Q: What does PET-OMAD-S (machine-learned potential) give for LiInSn (space group P63/mmc) (remark: without LO-TO splitting)?
A: The highest-frequency Γ mode without LO–TO splitting is 273 cm⁻¹.

Task: estimate the PBEsol result for rhombohedral lanthanum aluminium oxide (space group R-3c) (under uniaxial strain of +1% in the [0001] direction) (remark: without LO-TO splitting).
Answer: highest-frequency Γ mode without LO–TO splitting 749 cm⁻¹

Q: What does PET-OMat-S+D3(BJ) (machine-learned potential) give for CdI2-type hafnium(IV) selenide ((0001) plane strained biaxially by +1.5%) (remark: without LO-TO splitting)?
A: The highest-frequency Γ mode without LO–TO splitting is 213 cm⁻¹.

Task: estimate the PBE result for RuAl2 (space group I4/mmm) ((001) plane strained biaxially by +0.5%) (remark: without LO-TO splitting).
Answer: highest-frequency Γ mode without LO–TO splitting 439 cm⁻¹

Measurements on MnS (rock salt, Fm-3m) at ambient pressure find a highest zone-centre phonon of 185 cm⁻¹ (infrared reflectance).
Task: estimate the revPBE result for alpha-MnS (space group Fm-3m) (at 3 GPa) (remark: not the ground state; without LO-TO splitting).
Answer: highest-frequency Γ mode without LO–TO splitting 227 cm⁻¹

Q: What does r²SCAN give for TiCoBi (space group F-43m) (on the lattice of ZrCoBi) (remark: doubtful; without LO-TO splitting)?
A: The highest-frequency Γ mode without LO–TO splitting is 195 cm⁻¹.

Q: What does GFN1-xTB (tight binding) give for InGaN2 (space group P3m1) ((0001) plane strained biaxially by +2%) (remark: without LO-TO splitting)?
A: The highest-frequency Γ mode without LO–TO splitting is 456 cm⁻¹.

Task: estimate the MACE-MPA-0 (machine-learned potential) result for Pb2SnTiO6 (space group P4mm) (remark: without LO-TO splitting).
Answer: highest-frequency Γ mode without LO–TO splitting 713 cm⁻¹

Measurements on unstrained Ge3N4 (Fd-3m) find a highest zone-centre phonon of 856 cm⁻¹ (powder, Raman spectroscopy).
Task: estimate the PBEsol result for β-trigermanium tetranitride ((0001) plane strained biaxially by +1.5%) (remark: without LO-TO splitting).
Answer: highest-frequency Γ mode without LO–TO splitting 865 cm⁻¹

Task: estimate the PET-OMAD-S (machine-learned potential) result for an isolated sheet of zirconium(IV) telluride (both in-plane lattice constants changed by +1.5%) (remark: without LO-TO splitting).
Answer: highest-frequency Γ mode without LO–TO splitting 219 cm⁻¹

Task: estimate the PET-OMAD-S (machine-learned potential) result for W2MoSi6 (space group C222) ((100) plane strained biaxially by +1%) (remark: without LO-TO splitting).
Answer: highest-frequency Γ mode without LO–TO splitting 399 cm⁻¹

Q: What does optB86b-vdW give for rock-salt TiN (space group Fm-3m) (remark: without LO-TO splitting)?
A: The highest-frequency Γ mode without LO–TO splitting is 527 cm⁻¹.

Q: What does PET-OMat-S+D3(BJ) (machine-learned potential) give for In3GaAl2P6 (space group P3m1) (remark: without LO-TO splitting)?
A: The highest-frequency Γ mode without LO–TO splitting is 451 cm⁻¹.

In the lab, ZrO2 (P42/nmc) shows a highest zone-centre phonon of 648 cm⁻¹ (tetragonal, powder, Raman spectroscopy).
Q: What does r²SCAN give for zirconium(IV) oxide (space group P42/nmc) (remark: without LO-TO splitting)?
A: The highest-frequency Γ mode without LO–TO splitting is 648 cm⁻¹.

Q: What does PET-OMat-S (machine-learned potential) give for CoRuNi2 (space group C2/m) (remark: without LO-TO splitting)?
A: The highest-frequency Γ mode without LO–TO splitting is 263 cm⁻¹.

Task: estimate the SevenNet-l3i5 (machine-learned potential) result for ScIn2AlN4 (space group Cm) (remark: without LO-TO splitting).
Answer: highest-frequency Γ mode without LO–TO splitting 624 cm⁻¹

Q: What does PBEsol give for MgGeZnO3 (space group P3m1) (in the unit cell of MgCdZnO3) (remark: without LO-TO splitting)?
A: The highest-frequency Γ mode without LO–TO splitting is 529 cm⁻¹.

Task: estimate the r²SCAN+rVV10 result for plumbous bromide (space group Cmce) (remark: doubtful: a label or description may not fit the structure that was computed; without LO-TO splitting).
Answer: highest-frequency Γ mode without LO–TO splitting 148 cm⁻¹

Q: What does MACE-MPA-0 (machine-learned potential) give for PIN (space group Amm2) (remark: without LO-TO splitting)?
A: The highest-frequency Γ mode without LO–TO splitting is 698 cm⁻¹.

Experiment gives SiC (3-layer polytype, F-43m) a highest zone-centre phonon of 795 cm⁻¹ (Raman).
Q: What does GFN1-xTB (tight binding) give for SiC (space group R-3m) (remark: without LO-TO splitting)?
A: The highest-frequency Γ mode without LO–TO splitting is 835 cm⁻¹.

Task: estimate the SevenNet-0+D3(BJ) (machine-learned potential) result for Hf2ZrSe6 (space group P-3m1) ((0001) plane strained biaxially by +0.8%) (remark: without LO-TO splitting).
Answer: highest-frequency Γ mode without LO–TO splitting 243 cm⁻¹

Task: estimate the PBEsol result for AuInO2 (space group R-3m) (in the unit cell of AgInO2) (remark: without LO-TO splitting).
Answer: highest-frequency Γ mode without LO–TO splitting 607 cm⁻¹

Task: estimate the PET-OMat-S (machine-learned potential) result for SrAlSn (space group P-6m2) (in the unit cell of SrAlGe) (remark: without LO-TO splitting).
Answer: highest-frequency Γ mode without LO–TO splitting 406 cm⁻¹

Task: estimate the PBE result for LiMg (space group P-6m2) (+1.5% biaxial strain in the (10-10) plane, other dimensions held) (remark: without LO-TO splitting).
Answer: highest-frequency Γ mode without LO–TO splitting 292 cm⁻¹

Task: estimate the MEAM (force field) result for MnFe2Co (space group P3m1) (remark: without LO-TO splitting).
Answer: highest-frequency Γ mode without LO–TO splitting 276 cm⁻¹

Q: What does GFN1-xTB (tight binding) give for B2NP (space group P-6m2) (remark: doubtful: it relaxed to a cell whose proportions differ from the given one's by over 8%; without LO-TO splitting)?
A: The highest-frequency Γ mode without LO–TO splitting is 1363 cm⁻¹.

Task: estimate the PET-OMat-S (machine-learned potential) result for GaAlNP (space group P3m1) (remark: without LO-TO splitting).
Answer: highest-frequency Γ mode without LO–TO splitting 522 cm⁻¹

Experimentally, unstrained Si (diamond, Fd-3m) has a highest zone-centre phonon of 520.2 cm⁻¹ (single crystal, 298 K, Raman scattering).
Task: estimate the PBE result for Si (space group Ia-3) (-1% biaxial strain in the (001) plane) (remark: without LO-TO splitting).
Answer: highest-frequency Γ mode without LO–TO splitting 461 cm⁻¹

Q: What does PBE give for a sheet of PtS2 (remark: without LO-TO splitting)?
A: The highest-frequency Γ mode without LO–TO splitting is 323 cm⁻¹.

Q: What does PBEsol give for InGaPAs (space group R3m) ((0001)-plane biaxial strain: +1%, cell clamped out of plane) (remark: without LO-TO splitting)?
A: The highest-frequency Γ mode without LO–TO splitting is 310 cm⁻¹.

Q: What does PBE give for RuPd (space group P4/mmm) (remark: without LO-TO splitting)?
A: The highest-frequency Γ mode without LO–TO splitting is 204 cm⁻¹.

Task: estimate the SCC-DFTB (tight binding) result for hcp metallic silver (under uniaxial strain of +1% in the [0001] direction) (remark: without LO-TO splitting).
Answer: highest-frequency Γ mode without LO–TO splitting 106 cm⁻¹